First-principles data

With r2SCAN+rVV10, we obtain for MnPS₃ (No. 12) (remark: not the ground state) a lattice constant a of 6.045 Å, a lattice constant b of 10.47 Å, a lattice constant c of 6.775 Å, a density of 2.951 g/cm³, a mean distance to the nearest neighbour of 2.142 Å and a β of the conventional cell of 107.1 °. Experimentally, it has a = 6.078, b = 10.533, c = 6.789 Å (monoclinic layered, single crystal, single-crystal XRD, on the paper's own axes).

With r2SCAN meta-GGA, we obtain for Ta at the Zr position (site 1 of 2) in Hf₂Zr₃CN₄ (No. 166) (Ta doping level: 16.7%) a lattice constant a of 3.229 Å, a lattice constant c of 39.45 Å, a mean distance from the doped site to its 6 nearest neighbours of 2.224 Å and a change in volume per atom of -1.320 %.

Calculations on AlPS₄ (No. 112) with PBE+D3(BJ) yield a lattice constant a of 5.680 Å and a lattice constant c of 8.668 Å.

Calculations on ordered Sn₀.₅Si₀.₅O₂ (No. 7) with r2SCAN meta-GGA yield a lattice constant a of 5.236 Å, a lattice constant b of 5.303 Å and a lattice constant c of 9.075 Å.

With r2SCAN meta-GGA, we obtain for BaSrCd4P4 (C2/m) a lattice constant a of 16.74 Å, a lattice constant b of 4.394 Å and a lattice constant c of 7.603 Å.

Calculations on O at the N position in HfNbN₂ (No. 187) (1 out of 18) with GGA-PBEsol yield a lattice constant a of 3.018 Å, a lattice constant c of 5.511 Å, a mean distance from the doped site to its 6 nearest neighbours of 2.260 Å and a change in volume per atom of 0.145 %.

Calculations on NiFe (P4mm) with GGA-PBE yield a lattice constant a of 2.498 Å, a lattice constant c of 10.87 Å, a density of 8.411 g/cm³, a mean distance to the nearest neighbour of 2.498 Å and a shortest distance between two atoms of 2.498 Å. As measured, NiFe (tetrataenite, P4/mmm) has a density of 8.275 g/cm³ (calculated from cell).

With GGA-PBEsol, we obtain for Sb at the Ge position in ZnGeN₂ (No. 160) (1 out of 7) a lattice constant a of 3.235 Å and a change in volume per atom of 3.077 %.

Calculations on ordered Ga₀.₅Al₀.₅P (No. 115) with DFT-LDA yield a lattice constant a of 3.833 Å, a lattice constant c of 10.84 Å, a density of 3.309 g/cm³, a mean distance to the nearest neighbour of 2.346 Å and a mean distance from P to its 4 nearest neighbours of 2.347 Å.

Calculations on Nb2CP (P63/mmc) with r2SCAN meta-GGA yield a lattice constant a of 3.305 Å, a lattice constant c of 11.54 Å, a density of 6.962 g/cm³, a mean distance to the nearest neighbour of 2.315 Å and a shortest distance between two atoms of 2.227 Å. When Nb2CP (P63/mmc) is measured, a = 3.287, c = 11.553 Å (293 K, powder XRD) and the density is 7.09 g/cm³ (theoretical density from lattice parameters).

With r2SCAN meta-GGA, we obtain for P substituting for S (site 3 of 4) in Pb5Sn2S4Se3 (Imm2) (25% P) a lattice constant a of 4.171 Å, a lattice constant b of 5.980 Å, a lattice constant c of 30.27 Å, a mean distance from the doped site to its 6 nearest neighbours of 2.904 Å and a change in volume per atom of -1.849 %.

With GGA-PBEsol, we obtain for Au at the Cu position in S phase (MgCuAl₂) (1 out of 8) a lattice constant a of 3.979 Å, a lattice constant b of 9.271 Å, a lattice constant c of 7.112 Å, a mean distance from the doped site to its 9 nearest neighbours of 2.667 Å and a change in volume per atom of 1.296 %.

With r2SCAN meta-GGA, we obtain for Al substituting for Ni in NiCuSb2 (P-3m1) (11.1% Al) a lattice constant a of 4.096 Å, a lattice constant c of 5.124 Å, a mean distance from the doped site to its 8 nearest neighbours of 2.714 Å and a change in volume per atom of 1.937 %.

With GGA-PBEsol, we obtain for Se substituting for S in PbSnS2 (R-3m) (1 in 14) a lattice constant a of 4.114 Å, a mean distance from the doped site to its 6 nearest neighbours of 2.973 Å and a change in volume per atom of 0.885 %.

Calculations on Al₂O₃ (No. 148) with GGA-PBEsol yield a lattice constant a of 4.814 Å, a lattice constant c of 13.45 Å, a density of 3.764 g/cm³, a mean distance to the nearest neighbour of 1.853 Å and a shortest distance between two atoms of 1.837 Å. Measurements on Al2O3 (phase not stated) find a density of 3.97 g/cm³ (fibre).

Calculations on HfZrSe₂Te₂ (No. 10) with r2SCAN+D3(BJ) yield a lattice constant a of 6.580 Å, a lattice constant b of 3.873 Å, a lattice constant c of 6.691 Å, a density of 6.659 g/cm³, a mean distance to the nearest neighbour of 2.744 Å and a β of the conventional cell of 93.03 °.